{"formula": "monoclinic Ge₂SeTe", "sg": "Cm", "xc": "EV93", "calculated smallest direct gap [eV]": 0.754}
{"formula": "monoclinic cuprous dichromate", "sg": "C2/m", "xc": "B3LYP", "calculated smallest direct gap [eV]": 0.989}
{"formula": "tetragonal barium zirconium oxide", "sg": "I4/mcm", "lab value": "BaZrO3 (cubic perovskite, Pm-3m): smallest direct gap = 4.86 eV (UV-visible transmittance)", "xc": "GW (G0W0 from r2SCAN)", "calculated smallest direct gap [eV]": 4.954, "median energy of the optical transitions [eV]": 10.07}
{"formula": "In2F3", "sg": "C2/m", "case": "+1.5% biaxial strain in the (001) plane, other dimensions held", "xc": "HSE06", "calculated smallest direct gap [eV]": 2.991, "energy relative to the unstrained cell [meV/atom]": 1.594, "mean in-plane stress, positive in tension [GPa]": 1.221}